DFT-PBEsol run on orthorhombic barium zinc oxysulfide in Cmcm, no. 63 (remark: without LO-TO splitting) finished: highest phonon wavenumber at q = 0 (without LO–TO splitting) = 600 cm^-1
DFT (r2SCAN) run on aluminium antimonide, ε_biax = +3% in the (001) plane (remark: without LO-TO splitting) finished: highest phonon wavenumber at q = 0 (without LO–TO splitting) = 305 cm^-1 [experiment: unstrained AlSb (F-43m): highest zone-centre phonon 319 cm⁻¹ (infrared reststrahlen reflectivity)]
DFT (r2SCAN) run on tetragonal yttrium scandium indium nitride YSc₂InN₄ in I4/mmm, no. 139, shear strain of +6.75% between the [110] and [001] directions (remark: without LO-TO splitting) finished: highest phonon wavenumber at q = 0 (without LO–TO splitting) = 539 cm^-1
rigid-ion Morse (force field) run on monoclinic barium aluminum zirconium oxide BaAl₂ZrO₆ in P2₁/m, no. 11 (remark: without LO-TO splitting) finished: highest phonon wavenumber at q = 0 (without LO–TO splitting) = 898 cm^-1